Calculated properties

formula; space group; case; theory; ΔEf [eV atom⁻¹]; measured
Cl₃NiRb; No. 221; -; r2SCAN+U+rVV10; -1.5; -
gamma-LiFeO2; I41/amd; -; HSE06 hybrid DFT; -1.9; LiFeO2 (alloy, Fm-3m): formation enthalpy -750.7 kJ/mol (solution calorimetry)
Nb2ReRu3Ge2; Pn-3m; -; r2SCAN meta-GGA; -0.3; -
RaBa2Br6; P-62m; -; r2SCAN+rVV10; -2.5; -
GeIrSb₂Sr; No. 107; -; r2SCAN meta-GGA; -0.5; -
Al₃Er₂Si₂; No. 12; -; r2SCAN meta-GGA; -0.6; -
LuO₄Ta; No. 4; -; r2SCAN meta-GGA; -3.5; -
As₃K₇; No. 160; -; HSE06 hybrid DFT; -0.4; -
H₅K₂N; No. 156; -; DFT (PBE); -0.2; -
CrO₃Ti; No. 161; -; r2SCAN meta-GGA; -2.8; -
F₇KLu₂; No. 65; -; DFT (PBE); -3.8; -
CN₂Tl₂; No. 2; -; r2SCAN+rVV10; 0.1; -
O₁₂PoY₆; No. 148; -; r2SCAN meta-GGA; -3.3; -
KOH·2H2O; Imma; -; r2SCAN+rVV10; -1.3; KOH(H2O)2 (phase not stated): formation enthalpy -251.2 kcal/mol (298.15 K)
FK₂O₃Ta; No. 107; -; r2SCAN+rVV10; -3.0; -
NiTe; No. 160; -; r2SCAN meta-GGA; -0.2; NiTe (P63/mmc): formation enthalpy -39 kJ/mol (298 K)
CrHO₅S; No. 15; -; DFT (PBE); -1.4; -
C₂Cl₃N₃; No. 36; -; r2SCAN+D4; 0.1; -
Li2PtO3; C2/m; no spin; r2SCAN meta-GGA; -1.5; -
MgS₃Zn₂; No. 36; -; r2SCAN meta-GGA; -1.2; -
AgLi₃Sr₄; No. 229; -; DFT (PBE); 0.0; -
CrCs₂F₆Mg; No. 123; -; r2SCAN+U; -3.2; -
MnI2; P63mc; -; r2SCAN+U; -0.9; MnI2 (P-3m1): formation enthalpy -58 kcal/mol, or -0.838 eV/atom (298 K)
Al₁₆Ba₅S₂₉; No. 1; -; HSEsol; -1.5; -